Calculated properties

Task: estimate the r²SCAN result for La2Pd2PBiO2 [No. 99] (at 5 GPa).
Answer: lowest optical phonon frequency at Γ (imaginary shown as negative) 51.70 1/cm

Q: What does HSE12s give for ordered LaSn0.25Ge0.75 [No. 8] (-2% biaxial strain in the (010) plane)?
A: The mean density of states in a window of roughly ±0.2 eV centred on EF is 0.707 states/eV per atom, the total energy per atom referenced to zero strain is 11.00 meV/atom and the mean biaxial stress (tension positive) is -3.108 GPa.

Task: estimate the PET-OMat-S+D3(BJ) (machine-learned potential) result for the cesium barium iridium hydride CsBaIrH6 [No. 216].
Answer: B0 29 GPa

Task: estimate the PBEsol on HSE06 bands + spin-orbit coupling result for yttrium monoaluminate [No. 156] (-2% biaxial strain in the (0001) plane).
Answer: orientation-averaged electron mobility at room temperature 92.64 cm²/(V s), μn (∥ strain plane, avg., 300 K) 110.4 cm²/(V s) and electron mobility μe normal to the strain plane at room temperature 57.08 cm²/(V s)

Q: What does r²SCAN give for Sn5GeSi3C [Cm] (remark: without LO-TO splitting)?
A: The highest-frequency Γ mode without LO–TO splitting is 547 1/cm.

Task: estimate the GGA-PBEsol result for Ti2Sn [I4/mmm].
Answer: volume per atom 18 Å3/atom
When Ti2Sn (P63/mmc) is measured, the volume is 17.81 Å³/atom (diffraction).

Task: estimate the r²SCAN+D3(BJ) result for intermetallic WRu4Al3 [No. 139] (-2.25% uniaxial strain along [100]).
Answer: volume per atom 13 Å3/atom

Q: What does SevenNet-0 (machine-learned potential) give for intermetallic TiPt2Cu [No. 139]?
A: The modulus of rigidity (Hill average) is 42.92 GPa, the polycrystalline Young's modulus (Hill) is 120.0 GPa, the C11 is 258.5 GPa, the C12 is 186.2 GPa, the C13 is 161.6 GPa and the C33 is 241.6 GPa.